First-principles data

At the r2SCAN+D3(BJ) level, Nb4SSe (Imma) shows a V/N of 18 Å³ per atom. According to r2SCAN+SOC, a (001) slab of MoNiSi (Pnma) (film thickness 10.4 Å) has a surface energy γ of 2.7 J/m^2. At the DFT-r2SCAN level, rock-salt hafnium carbide shows a density of states within about 0.4 eV of the Fermi energy of 0.114 states/eV per atom. At the DFT (LDA) level, a 2D slab of zirconium disulfide (R-3m) (4 monolayers) shows an electron affinity (EA) of 5.8 eV. At the DFT-r2SCAN level, Al replacing Co (Al_Co) in CdCo2F6 (P-31m) (1 in every 6 substituted) shows a lattice constant a of 5.226 angstrom, a c of 4.797 angstrom, a ⟨d⟩ from the doped site to its 6 NNs of 1.817 angstrom and a per-atom volume change ΔV/V0 of -0.854 %. At the DFT-HSE06 level, the neutral Pt self-interstitial (Pt_i) in La3PtSi3 (P-1) (28-atom supercell) shows a density of states within about 0.4 eV of the Fermi energy of 0.491 states/eV per atom. According to DFT-HSE06, Sc3Zn8Al (R3m) has a density of states within about 0.4 eV of the Fermi energy of 0.486 states/eV per atom. According to r2SCAN+SOC, Ga2In3PSb4 (R3m) has a density of states within about 0.4 eV of the Fermi energy of 0.072 states/eV per atom. According to PBEsol+DMFT, Ni3InSnSe2 (R-3m) has a largest paramagnetic-state d-shell local moment at long times of 0.059 μB and a largest instantaneous d-shell moment m_inst of 0.981 μB. At the DFT (LDA) level, Al2AsIn3Sb4 (Imm2) shows a theoretical HOMO-LUMO gap of 0.000 eV. At the DFT-PBEsol level, L12 Ni3Sn (Pm-3m) (remark: doubtful: the average over energy may be far from the value at the Fermi level itself, and can even change the other way) shows a density of states within about 0.4 eV of the Fermi energy of 0.856 states/eV per atom. According to DFT-r2SCAN, the (001) surface of HfAuIn (Cmcm) (8.4 Å film) has a mean distance to the closest neighbouring atom of 2.849 angstrom, a slab thickness d between the centres of the outermost atoms of 7.629 angstrom and a smallest interatomic separation of 2.749 angstrom. According to DFT-PBEsol, Cr2ILiO6 (R3) has a crystallographic density Dx of 5.233 g/cm3, a mean distance to the closest neighbouring atom of 1.983 angstrom, a lattice constant a of 5.263 angstrom, a c of 13.25 angstrom and an average distance from Cr to its 6 nearest neighbors of 1.976 angstrom. At the DFT-r2SCAN level, Au5Ba4Ge3 (Cm) shows a lattice constant a of 12.05 angstrom, a unit-cell parameter b of 4.673 angstrom and a c of 11.70 angstrom. At the DFT (LDA) level, neutral antisite Ti on the Y sublattice (Ti_Y) in Mg6TiY (P4/mmm) (32-site supercell, all Δμ = 0 relative to the elemental phases) (remark: doubtful: it includes the strain energy of another functional's geometry) shows a defect formation energy of 1.4 eV. At the DFT-PBEsol level, Cd3SSeTe (Cc) shows a minimum optical phonon frequency ω_min at the Γ point (imaginary modes negative) of 32.63 cm⁻¹. According to DFT (LDA), a (100)-oriented slab of Sc2Te (around 8 angstroms thick, outermost scandium swapped out for hafnium) has a work function Φ of 3.6 eV. According to MACE-MPA-0 (machine-learned potential), a neutral missing Sb atom (V_Sb) (next to 2 Pd) in Ca2Pd3Sb4 (I4/mmm) (36-site supercell, all Δμ = 0 relative to the elemental phases) has a defect formation energy of 0.9 eV. At the PET-OMat-S (machine-learned potential) level, a neutral Cu interstitial in Ag6Cu (R-3m) (28-atom cell, Ag-rich) shows a defect formation energy of 1.4 eV. According to DFT-PBEsol, C replacing B (C_B) in B2Rb2Se7 (P-1) (1 in every 8 substituted) has a substitutional energy of 3.4 eV. According to r2SCAN+rVV10, V5PtC2 (Immm) has a ΔEf of -0.5 eV per atom. At the DFT-HSE06 level, a (10-10) slab of CuIn2Ni2 (P-3m1) (film thickness 3.6 Å) shows a theoretical band gap of 0.0 eV. At the DFT-HSE06 level, a 2D slab of Hf2S2Se4Zr shows a theoretical max. energy gap near EF of 1.519 eV and a theoretical HOMO-LUMO gap of 1.519 eV. At the DFT-r2SCAN level, a (11-20)-oriented slab of AuNiSbSn (with a thickness of about 10 Å, orientation given in the ordered crystal's own axes) shows a density of states within about 0.2 eV of the Fermi energy of 0.499 states/eV per atom. According to DFT-r2SCAN, a neutral missing Ag atom (V_Ag) (site 3 of 3) in Ag3In6Ni (P3m1) (30-atom supercell) has a mean outward displacement of first-shell atoms from the defect site of -0.092 angstrom and a maximum host-atom displacement of 0.271 angstrom. According to DFT-r2SCAN, a (111)-oriented slab of Al2CTi6 (film thickness ~14 Å, plane indexed on the ordered lattice, Cd replacing the outermost Al atoms) (remark: doubtful) has a work function Φ of 4.3 eV. At the DFT-r2SCAN level, Y2CoAl (P4/mmm) shows a V/N of 22 Å³ per atom. As measured, undoped MgSiP2 (chalcopyrite, I-42d) has a band gap of 2.34 eV (UV-vis-NIR transmittance). At the HISS level, Mo replacing Mg (Mo_Mg) in chalcopyrite magnesium silicon phosphide (Mo doping level: 10%) (remark: doubtful) shows a theoretical max. energy gap near EF of 1.329 eV. At the MS2 level, the (010) surface of SrSnS2 (Cm) (5.9 Å film) shows an electron affinity (EA) of 1.9 eV. At the DFT-r2SCAN level, a (110)-oriented slab of Ag3Cu (~8 Å slab cut parallel to {100} of the cubic parent structure, with Zn occupying the outermost Ag sites) shows a work function Φ of 4.3 eV. At the DFT-PBEsol level, Ge6Mo5W5 (P1) shows a density of states within about 0.4 eV of the Fermi energy of 0.641 states/eV per atom. According to DFT-HSE06, Fe2Hf2Zn (P4/mbm) has a density of states within about 0.4 eV of the Fermi energy of 0.515 states/eV per atom, a spin polarization around the Fermi energy of 9.05 % and a maximum spin magnetic moment on a single atom of 2.415 μB.